Formula; Space group; Case; experiment; Functional; Remark; Electron affinity [eV]
half-Heusler NiSnZr; F-43m; (110) surface, 4.3 Å thick film; -; LDA; -; 4.1
BaSrO2; -; (11-20) film, about 8 Å thick ({110} on the underlying cubic axes), with Pb for the outermost Ba; -; HSE06@PBE; -; 1.2
rock-salt SnSe; Fm-3m; (001) surface, 12.0 Å film; SnSe (orthorhombic (GeS-type, Pnma)): electron affinity = 4.03 eV ((100) face, photoemission plus optical absorption); r2SCAN; -; 3.4
Ca4P2O; I4/mmm; (100) surface, 11.3 Å film; -; PBEsol; -; 2.7
In2NP; P3m1; (11-20) surface, 7.6 Å film; -; LDA; -; 4.8
BaBiCd2Sb; P3m1; (11-20) surface, 9.9 Å thick film; -; revPBE; -; 2.8
As2CaCd2; P-3m1; (11-20) surface, 8.9 Å thick film; -; MS2; -; 3.8
CuO3Sr2; Immm; (010) surface, 8.0 Å thick film; -; PBEsol; -; 2.7
vacancy-ordered double perovskite Cl6Cs2Pb; Fm-3m; (111) surface, 12.5 Å thick film; -; RPBE+D3(BJ); -; 5.3
InS; P-6m2; 2D sheet, 1-layer slab; -; r2SCAN+D3(BJ); -; 4.3
Li2TaNbO6; Amm2; (010) surface, 6.6 Å film; -; HSE06@PBE; -; 3.1
S6TiZr; Pm; 2D sheet, 2 layers thick; -; LDA; doubtful; 5.7
GeSb2Se2Te2; R3m; 2D sheet, 2 layers thick; -; HSE06; doubtful; 5.6
R8 Si; -; (10-11) surface, H-capped slab of thickness 10.5 Å; -; LDA; -; 3.9
Al2LiNaSe4; C2221; (100) surface, 9.1 Å thick film; -; PBEsol; -; 3.7
CLi2Sr2Te; Pmn21; (100) surface, 6.2 Å thick film; -; PBEsol; -; 2.9
AgClLi3P; R3m; (11-20) surface, 10.6 Å thick film; -; WC; -; 2.9
MgO3Zn2; Imm2; (010) surface, 19.4 Å thick film; -; PBEsol; -; 4.7
AlGaAs2; Cm; (010) surface, 4.0 Å film; -; rSCAN; -; 3.7
Mg3O4Zn; P3m1; (11-20) surface, 8.0 Å thick film; -; revPBE; -; 2.3
F6RbSb; R-3; (11-20) surface, 15.5 Å thick film; -; r2SCAN+D3(BJ)-ATM; -; 3.9
AlCuTe2; I-42d; (110) surface, 8.6 Å thick film; -; revPBE+D3(BJ); -; 3.9
Sr2CN2Cl2; C2/m; (010) surface, 4.2 Å film; -; revPBE+D3(BJ); -; 1.8
InSbSeTe2; -; 2D sheet; -; PBEsol+D3; -; 4.7